Simulation summary

| compound | space group | experiment | theory | volume [Å^3/atom] |
|---|---|---|---|---|
| SrLa₂Br₈ | C2/m, no. 12 | - | r2SCAN+rVV10 | 32.8 |
| Rb2SiTe3O12 | R-3m | - | r2SCAN | 13.4 |
| Pb₈Te | I4/mmm, no. 139 | - | r2SCAN | 31.2 |
| NiAs-type MnSb | - | volume 21.57 Å³/atom (diffraction) | r2SCAN | 21.6 |
| Sc2Fe3Rh | P63/mmc | - | r2SCAN | 15.2 |
| Sc₅CSe₄ | I4/mmm, no. 139 | - | r2SCAN | 19.1 |
| ferroelectric RbH₂PO₄ | Fdd2, no. 43 | volume 13.04 Å³/atom (diffraction) | r2SCAN | 13.3 |
| Ni7AlSb2P2 | I4/mmm | - | r2SCAN | 14.4 |
| V₂PdN | R3m, no. 160 | - | r2SCAN | 11.5 |
| Ag₂BiF₆ | Pmn2₁, no. 31 | - | r2SCAN | 15.2 |
| RbMnGeBr₅ | C2/c, no. 15 | - | r2SCAN+U+rVV10 | 33.5 |
| VPdPt₁₄ | P4/mmm, no. 123 | - | r2SCAN | 15.1 |